HISS gives Ga2Te5 (space group C2/m) a calculated band gap of 0.92 eV. When Ga2Te5 (I4/m) is measured, the smallest direct gap is 1.36 eV (film, optical absorption corrected for scattering).
HISS+SOC gives mercury selenide (space group No. 59) a calculated band gap of 0.55 eV. Experiment gives HgSe (F-43m) a band gap of 0.0 eV (zero-gap material).
DD-RSH-CAM predicts that YCuOS (space group No. 129) has a calculated band gap of 3.36 eV.
r²SCANh gives Ag$_2$HgSiS$_4$ (space group No. 31) a calculated band gap of 1.61 eV.
BLYP+U gives LuBiO4 (space group I41/a) a calculated band gap of 1.02 eV.
r²SCAN+rVV10 gives the (001) surface of hafnium titanium carbide Hf$_2$TiC$_2$ (space group No. 12) (17.6 Å film) a calculated band gap of 0.00 eV.
HSE06 hybrid DFT gives the Cu-Ru-Pt-Zn compound Cu$_2$RuPtZn (space group No. 5) a calculated band gap of 0.00 eV.
HSE06+D3(BJ) predicts that a sheet of ZrNbTe4 (space group C2/m) (1 layer) has a calculated band gap of 0.00 eV.